Computed values

formula; symmetry; case; theory; computed Eg [eV]; experiment
CdGePAs; Cc; (010) surface, 16.5 Å film; HSEsol; 1.3; -
TaIr₃(0001) slab; R3̄m; 11.1 Å thick film; HSE12s; 0.0; -
rock-salt GaN(110) slab; -; 13.4 Å thick film; HSE12; 1.4; bulk GaN (hexagonal, P63mc): band gap = 3.4 eV
BaFeRhAs₂; I4̄m2; -; HSE06; 0.0; -
CuIn₂AsTe₂(100) slab; I4̄m2; 4.4 Å thick film; HSE12; 1.5; -
low-temperature triclinic IrTe₂; -; -; HSE06; 0.0; IrTe2 (C2/m): band gap = 0 eV (a metal, no gap)
AgCoTe2; R-3m; -; LDA; 0.0; -
BaCu(112̄0) slab; R3̄m; 8.7 Å thick film; SG4; 0.0; -